* Mg4Sr3Ge4 [No. 71], (001) surface: DFT-r2SCAN surface energy 0.74 J/m²
* Rh3Sr2P3 [No. 71], (001) surface: DFT-r2SCAN surface energy 0.89 J/m²
* Ag3KTe2 [No. 12]: a fit to the RPA's screening (on r²SCAN's bands) inverse range of the screening 1.21 Å⁻¹
* Ga5As3Te3 [No. 8]: r²SCAN+rVV10 volume 26.1 Å³ per atom
* Co4Zr3Ge4 [No. 71], (114) surface: DFT-r2SCAN surface energy 1.93 J/m²
* Ge4SeS3 [P-1], Na on Ge's site: the study of a defect (r²SCAN+rVV10, against HSE06's band edges) defect's formation energy in mid-gap, under the growth that favours it 0.15 eV
* Rb2SiS3 [No. 12], neutral silicon vacancy (V_Si): r²SCAN+rVV10 change of the net moment by a vacancy 0.00 μB
* MoTiN2 [No. 194], (10-11) surface: DFT-r2SCAN work function 2.90 eV
* Ca3Sr5Si4 [No. 6]: the study of doping limits (r²SCAN, against HSE06's band edges) n-type doping limit below the conduction-band bottom -0.557 eV, p-type doping limit above the valence-band top -0.10 eV
* MnNbGe [No. 189]: DFT-r2SCAN largest atomic moment 3.28 μB, magnetisation 0.00 T, size of the spin polarisation at Fermi level 0.00 %, lead of parallel spins over the best other order -38 meV per magnetic atom
* PaFeAl [C2/m]: DFT-r2SCAN density 9.66 g/cm³, energy above competing phases -72 meV/atom, cohesive energy 5.22 eV/atom, states at Fermi level 0.52 per eV per atom
* IrIn6 [P4/mmm]: DFT-r2SCAN energy of formation -0.08 eV per atom
* ReIn17Se27 [No. 1]: r²SCAN+rVV10 density 6.01 g/cm³, energy above competing phases 40 meV/atom, cohesive energy 3.42 eV/atom, states at Fermi level 0.00 per eV per atom
* Mg2GeO4 [No. 227]: DFT-HSE06 volume 10.0 Å³ per atom [lab value: volume 10.01 Å³/atom (diffraction)]
* Mg36FeIr17 [P4/mmm], no spin: DFT-r2SCAN energy of formation -0.30 eV per atom
* CaLiAsO4 [No. 63]: DFT-r2SCAN bulk modulus 86 GPa